With PET-OMat-S (machine-learned potential), we obtain for titanium tin platinum sulfide (TiSnPt2S8) in C2/m, monoclinic a volume of 21.5 Å³/atom.
Calculations on Ni2MnFe in Pmmm with MACE-MPA-0 (machine-learned potential) yield a volume of 11.7 Å³/atom.
Calculations on LaTi2B2 in I4/mmm with TM yield a volume of 16.6 Å³/atom.
With r2SCAN meta-GGA, we obtain for BaF2 in P4/nmm (-1% uniaxial strain along [110]) a volume of 18.0 Å³/atom. When unstrained BaF2 (Fm-3m) is measured, the volume is 19.86 Å³/atom (diffraction).
With DFT (PBEsol), we obtain for NbW2CN2 in Amm2, orthorhombic (uniaxial strain ∥ [100]: -1%) a volume of 10.3 Å³/atom.
Calculations on cobalt boride (CoB) in P-6m2, hexagonal with r2SCAN meta-GGA yield a volume of 8.2 Å³/atom. In experiments on CoB (Pnma), the volume is 7.86 Å³/atom (diffraction).
With PET-MAD-S 1.6 (machine-learned potential), we obtain for YPt2Al in P63/mmc a volume of 18.8 Å³/atom.
With MACE-MPA-0 (machine-learned potential), we obtain for AgPt7 intermetallic in R-3m, rhombohedral a volume of 15.9 Å³/atom.